ErMgIn (P-62m) by r²SCAN => E_f -0.49 eV atom⁻¹
CuAl2-type diiron boride by r²SCAN => largest atom-resolved magnetic moment 2.45 Bohr magnetons, μ_0M 1.97 T, Fermi-level spin polarization magnitude 58 %, ferromagnetic stabilization energy relative to the lowest competing magnetic order 164 meV per magnetic atom [measured: ordered moment 1.9 μB (tetragonal CuAl2-type, for Fe), saturation magnetisation 1.596 T (tetragonal, 293 K)]
BaBrO2(ClO2) (Cm) by DD-r²SCANH with spin-orbit coupling => calculated energy gap 5.46 eV
CuMo3S4 (P-1) by r²SCAN+rVV10 => E_f -0.71 eV atom⁻¹